{"compound": "LiV4O10", "space_group": "P2_1, no. 4", "method": "r2SCAN+U", "formation energy [eV atom⁻¹]": -2.4}
{"compound": "TaMn3", "space_group": "P3m1, no. 156", "method": "r2SCAN meta-GGA", "V/N [A^3/atom]": 14}
{"compound": "Zr5Ge4", "space_group": "P4_12_12, no. 92", "method": "r2SCAN meta-GGA", "avg. imaginary dielectric constant from band-to-band transitions (800–2500 nm)": 30.9, "spectrally averaged (700–1350 nm) volume-normalised absorption of a small nanosphere in water [μm² per μm³]": 5.7, "spectrally averaged (400–700 nm) volume-normalised absorption of a small nanosphere in water [μm² per μm³]": 13.8}
{"compound": "Y2FeC2", "space_group": "C2/m, no. 12", "method": "r2SCAN meta-GGA", "bulk modulus B [GPa]": 100}
{"compound": "SnSiO3(1 1 -2)", "space_group": "P2/c, no. 13", "method": "r2SCAN+rVV10", "surface formation energy [J/m^2]": 0.8}
{"compound": "Tm6CoBi2", "space_group": "P-62m, no. 189", "method": "Meep, on r2SCAN", "wire-grid polarizer extinction ratio at 365 nm [dB]": 28.3, "WGP transmittance at 365 nm [%]": 65}
{"compound": "ordered In0.75Ga0.25Sb", "space_group": "P-43m, no. 215", "method": "r2SCAN+rVV10", "phononic thermal conductivity κph parallel to the crystallographic a axis at room temperature from the BTE at the r2SCAN level [W/(m K)]": 11.78, "κph(300 K) parallel to b from the Peierls–Boltzmann equation at the r²SCAN level [W/(m K)]": 11.78, "κL along c at room temperature (r2SCAN-BTE) [W/(m K)]": 11.78, "Λ50 at room temperature (phonon BTE, r2SCAN) [nm]": 192.2, "Tr(κL)/3 of the isotopically pure material at room temperature (BTE, r2SCAN functional) [W/(m K)]": 11.84, "r2SCAN BTE 4ph share of heat-carrying phonon scattering at room temperature [%]": 19.9}
{"compound": "SnO2", "space_group": "I-42d, no. 122", "method": "HSE06 hybrid DFT", "calculated Eg (direct) [eV]": 4.01, "measured": "SnO2 (P42/mnm): band gap = 3.6 eV (300 K, optical)"}
{"compound": "CaGa2N2", "space_group": "R-3m", "method": "r2SCAN's bands fitted to HSE06's (with spin-orbit coupling)", "band gap used in the calculation (HSE06 with spin-orbit coupling) [eV]": 2.35}
{"compound": "Be4Te3Se", "space_group": "P-43m", "system": "temperature: 300, carriers: electrons, doping: 19", "method": "phonons at Γ and the response to a field (r2SCAN+rVV10)", "static dielectric constant used in AMSET": 8.1, "effective phonon energy for polar optical scattering [meV]": 62}
{"compound": "orthorhombic ZnGeN2", "method": "DD-r2SCANH with spin-orbit coupling", "calculated band gap [eV]": 3.7, "measured": "band gap = 3.3 eV (orthorhombic)"}
{"compound": "AgIn5Te8", "space_group": "P-42m, no. 111", "method": "r2SCAN meta-GGA", "V/N [A^3/atom]": 36}